Crystal & Symmetry & System & Method & Remark & Result & expt. \\
\hline
Ge/Si heterojunction, coherently strained to (110)-oriented Si$_{0.78125}$Ge$_{0.21875}$ & - & - & HSE06 + SOC & - & electron barrier from the first layer into the second -0.323 eV; hole barrier from the first layer into the second 0.974 eV; computed first layer's gap 0.410 eV; computed second layer's gap 1.06 eV & the interface of Ge with Si: conduction band offset 0.16 eV (in size, average, amorphous or crystalline overlayers on (111), photoemission); the interface of Si with Ge: valence band offset 0.83 eV (in size, film, Ge pseudomorphically strained on Si, X-ray photoelectron spectroscopy) \\
monolayer Sb2Te3 on Ti3C2Cl2 & - & - & r2SCAN+rVV10 & - & unrelaxed work of separation 0.232 J/m²; spacing 3.54 Å; work function of the contact 4.53 eV; change of vacuum level on adding the sheet 0.0502 eV & - \\
cubic Ir(110)/orthorhombic Pd$_{3}$S(001) interface & - & - & r2SCAN+rVV10 & - & work of separation 3.94 J/m²; shortest distance across 2.64 Å; contact potential 0.828 eV & - \\
hexagonal tungsten trioxide & P6/mmm, No. 191 & - & HSE06 & - & computed band gap 1.8 eV & WO3 (P6/mmm): band gap 2.81 eV (nanostructure, UV-vis diffuse reflectance) \\
cubic Pt(111)/rhombohedral Al$_{2}$O$_{3}$(11$\bar{2}$3) interface, fit 2 & - & - & r2SCAN+rVV10 & - & shortest distance across 2.19 Å; interface dipole 1.53 eV & - \\
BeGeN2 & Pmc21 & partner: Ag(111) & r2SCAN+rVV10 & - & work of adhesion to Ag(111) by r2SCAN+rVV10 0.89 J/m²; wetting ratio with Ag(111) by r2SCAN+rVV10 0.38; energy of the interface with Ag(111) by r2SCAN+rVV10 1.75 J/m² & - \\
film of Co(0001) on LiNbO$_{3}$(11$\bar{2}$0) & - & - & r2SCAN+rVV10 & this method failed a lab check: a work of adhesion's change between two substrates & work of separation 1.27 J/m²; work of adhesion (at most twice the metal's surface energy) 1.27 J/m²; contact angle 120 degrees & - \\
I41/amd HfSiO4(110) on Fm-3m AgBr(100) & - & - & r2SCAN+rVV10 & - & work of separation 0.332 J/m²; shortest distance across 2.68 Å; interface dipole 0.0648 eV & - \\
ordered Zr$_{0.5}$Ti$_{0.5}$Al$_{3}$ & P4/mmm, No. 123 & partner: Al(001) & r2SCAN+rVV10 & - & work of adhesion to Al(001) by r2SCAN+rVV10 3.69 J/m² & - \\
Hf3N2 & Immm & partner: GaN(10-10) & r2SCAN+rVV10 with HSE06's edges & - & Schottky barrier for electrons against GaN(10−10) by r2SCAN+rVV10 with HSE06's edges 1.06 eV; Schottky barrier for holes against GaN(10−10) by r2SCAN+rVV10 with HSE06's edges 2.19 eV & - \\
tetragonal SnO$_{2}$(110)/rhombohedral MgCN$_{2}$(01$\bar{1}$2) heterostructure & - & - & r2SCAN+rVV10 with HSE06 band edges & - & valence offset (film less substrate) -2.10 eV; conduction offset (film less substrate) -4.27 eV & - \\
tetragonal BiOI(001)/tetragonal ThOS(001) heterostructure & - & - & r2SCAN+rVV10 with HSE06 band edges & - & valence offset (film less substrate) -0.793 eV; conduction offset (film less substrate) -0.630 eV & - \\